Computed values

Task: estimate the r2SCAN result for an O4 Si1 Th1(110) slab [I4_1/amd] (thickness t = 7.6 Å).
Answer: electron affinity 2.62 eV

Q: What does PBE+SOC give for a 2D sheet of Mo1 S1 Te1 (remark: doubtful)?
A: The electron affinity is 3.41 eV.

Q: What does PBE+D3 give for a sheet of Sb2SeTe2 [R3m] (1 layer) (remark: doubtful)?
A: The electron affinity is 4.32 eV.

Task: estimate the PBEsol result for a 2D sheet of Mo1 S2.
Answer: electron affinity 4.18 eV

Q: What does PBEsol give for a neutral Zr vacancy defect (next to 2 S and 4 Se) in a sheet of S1 Se1 Zr1 (36-atom host supercell)?
A: The electron affinity is 5.28 eV.

Q: What does r2SCAN give for a Mg2 O4 Sn1(100) slab [Pbam] (thickness t = 5.2 Å)?
A: The electron affinity is 4.30 eV.

Task: estimate the HSEsol result for a rutile SnO2(001) slab (thickness t = 8.0 Å).
Answer: electron affinity 5.61 eV
Measurements on SnO2 (P42/mnm) find an electron affinity of 4.8 eV.

Q: What does PBE give for a beta-TaNO(010) slab (thickness t = 5.1 Å)?
A: The electron affinity is 2.62 eV.

Task: estimate the optB88-vdW result for a sheet of WS2 [P63/mmc] (1 layer).
Answer: electron affinity 4.00 eV
As measured, WS2 (R3m) has an electron affinity of 3.62 eV (film, 1 layer, inverse photoemission with UPS).

Q: What does LDA give for a B1 AlN(110) slab (thickness t = 5.7 Å)?
A: The electron affinity is 3.95 eV.
Experiment gives AlN (P63mc) an electron affinity of 1.9 eV.

Task: estimate the r2SCAN result for a Ge1 Sn1 Te2(110) slab [P4/mmm] (thickness t = 12.2 Å).
Answer: electron affinity 3.81 eV

Task: estimate the LDA result for a Ge1 Si1(001) slab [Pmma] (H-terminated 5.5 Å slab).
Answer: electron affinity 3.55 eV

Q: What does rVV10 give for a 2D sheet of Ga1 In1 S2 [P6_3mc] (3-layer) (remark: doubtful)?
A: The electron affinity is 5.54 eV.

Q: What does LDA give for a 2D sheet of Br1 Cr1 S1 [Pmmn] (2-layer)?
A: The electron affinity is 5.75 eV.

Task: estimate the LDA result for a S2 Sc1 Tl1(11-20) slab [P6_3/mmc] (thickness t = 9.5 Å).
Answer: electron affinity 3.18 eV

Task: estimate the PBE+D3(BJ) result for a sheet of Bi4Se3Te3 [P2/m] (1 layer).
Answer: electron affinity 4.61 eV

Task: estimate the PBE0@PBE result for a 2D sheet of Bi2 Se2 Te1.
Answer: electron affinity 4.44 eV

Q: What does PBE give for a hexagonal CdTe(10-10) slab (thickness t = 4.0 Å)?
A: The electron affinity is 3.65 eV.
In the lab, CdTe (F-43m) shows an electron affinity of 4.28 eV (p-type).

Task: estimate the PBE result for neutral antisite Sb on the Bi sublattice (site 2 of 3) in a sheet of Bi3 Sb1 Te6 (20-atom host supercell).
Answer: electron affinity 4.50 eV

Task: estimate the vdW-DF-cx result for a chalcopyrite ZnSnP2(110) slab [I-42d] (thickness t = 6.0 Å).
Answer: electron affinity 4.89 eV
In experiments on ZnSnP2 (chalcopyrite, I-42d), the electron affinity is 4.25 eV.

Q: What does PBE give for a Cu1 Ga1 S1 Se1(010) slab [Cc] (thickness t = 11.5 Å)?
A: The electron affinity is 4.03 eV.

Task: estimate the r2SCAN result for a hexagonal ZnSe(10-10) slab (thickness t = 13.8 Å).
Answer: electron affinity 3.77 eV
Measurements on ZnSe (F-43m) find an electron affinity of 3.9 eV.

Q: What does HSE06@PBE give for a 2D sheet of Ag2 Cl6 Re1 [R-3] (1-layer)?
A: The electron affinity is 4.79 eV.

Task: estimate the RPBE result for a Ge1 Si1 Sn2(11-20) slab [R3m] (H-terminated 6.4 Å slab).
Answer: electron affinity 3.53 eV

Q: What does HSE06 give for a 2D sheet of B1 P1 [P6_3/mmc] (5-layer)?
A: The electron affinity is 5.08 eV.

Task: estimate the PBE result for an In5 P3 Sb2(11-20) slab [R3m] (thickness t = 4.3 Å).
Answer: electron affinity 3.62 eV

Task: estimate the PBEsol result for an As5 Ga1 In4(100) slab [Imm2] (thickness t = 6.5 Å).
Answer: electron affinity 4.40 eV

Task: estimate the PBE0@PBE result for a tetragonal SiS2(110) slab (thickness t = 9.5 Å).
Answer: electron affinity 3.58 eV

Q: What does PBE give for a Ga3 In1 Sb4(11-20) slab [R3m] (thickness t = 8.9 Å)?
A: The electron affinity is 3.98 eV.

Q: What does PBEsol give for an Al3 As1 Ga2 Sb4(11-20) slab [R3m] (thickness t = 8.6 Å)?
A: The electron affinity is 4.17 eV.

Task: estimate the LDA result for a Hg1 P4(010) slab [P2_1/c] (thickness t = 13.0 Å).
Answer: electron affinity 4.67 eV

Task: estimate the rSCAN result for an orthorhombic CaCl2(001) slab [Pnnm] (thickness t = 6.2 Å).
Answer: electron affinity 1.50 eV